Calculated properties

rSCAN predicts that ordered In0.125Ga0.875P [Amm2] has a theoretical largest energy gap near the Fermi level of 1.794 eV and a theoretical highest occupied to lowest unoccupied eigenvalue gap of 1.794 eV.

r2SCAN50 gives K4AuCuAs2 [C2/m] a theoretical largest energy gap near the Fermi level of 3.745 eV and a theoretical highest occupied to lowest unoccupied eigenvalue gap of 3.745 eV.

hybrid DFT (HSE06) predicts that Br1 F2 Rb1 [R-3m] has a theoretical largest energy gap near the Fermi level of 4.625 eV and a theoretical highest occupied to lowest unoccupied eigenvalue gap of 4.625 eV.

PBE0 predicts that a sodium substitutional on tin in O8 Si1 Sn6 [I-4m2] (site fraction 1/12) (remark: doubtful) has a theoretical largest energy gap near the Fermi level of 1.799 eV, a total magnetization of the cell of 0.000 μB and a highest spin magnetic moment among all atomic sites of 0.000 μB.

GAM predicts that a bromine substitutional on tellurium (next to 4 Cd) in Cd5 Mg1 S4 Te2 [P3m1] (site fraction 1/8) has a theoretical largest energy gap near the Fermi level of 0.701 eV and a theoretical highest occupied to lowest unoccupied eigenvalue gap of 0.000 eV.

r2SCANh predicts that Zn substituting for Ca in CaGeO3 perovskite [Pnma] (25% Zn) has a theoretical largest energy gap near the Fermi level of 3.792 eV and a theoretical highest occupied to lowest unoccupied eigenvalue gap of 3.792 eV.

hybrid DFT (HSE06) predicts that a neutral arsenic antisite on the gallium site in ordered Ga0.25Al0.75P0.25As0.75 [P3m1] (32-atom supercell) has a theoretical largest energy gap near the Fermi level of 0.556 eV and a theoretical highest occupied to lowest unoccupied eigenvalue gap of 0.556 eV.

hybrid DFT (HSE06) predicts that a copper substitutional on platinum in Cs2 H4 Pt1 [P42/mnm] (site fraction 1/4) has a theoretical largest energy gap near the Fermi level of 2.360 eV, a theoretical highest occupied to lowest unoccupied eigenvalue gap of 1.577 eV, a total magnetization of the cell of 1 μB and a highest spin magnetic moment among all atomic sites of 0.314 μB.

hybrid DFT (HSE06) predicts that As substituting for Ge in cubic antiperovskite Ca3GeO [Pm-3m] (1 in 8) has a theoretical largest energy gap near the Fermi level of 0.537 eV and a theoretical highest occupied to lowest unoccupied eigenvalue gap of 0.000 eV. When undoped Ca3GeO (Imma) is measured, the band gap is 0.8 eV (powder, diffuse reflectance).

PBE0 predicts that a lead substitutional on gold in Au1 K5 O2 Te1 [P4/mmm] (site fraction 1/4) has a theoretical largest energy gap near the Fermi level of 1.767 eV, a theoretical highest occupied to lowest unoccupied eigenvalue gap of 1.767 eV, a total magnetization of the cell of 1 μB and a highest spin magnetic moment among all atomic sites of 0.064 μB.

r2SCAN+rVV10 gives Au substituting for Mg in Mg2C3 [C2/m] (1 in 16) a theoretical largest energy gap near the Fermi level of 1.058 eV.

DFT (PBEsol) gives an antimony substitutional on titanium in ordered BaZr0.5Ti0.5O3 [P4mm] (site fraction 1/4) a theoretical largest energy gap near the Fermi level of 2.733 eV and a theoretical highest occupied to lowest unoccupied eigenvalue gap of 0.000 eV. In the lab, undoped BaZr0.5Ti0.5O3 (alloy, Pm-3m) shows a band gap of 3.3 eV (diffuse reflectance).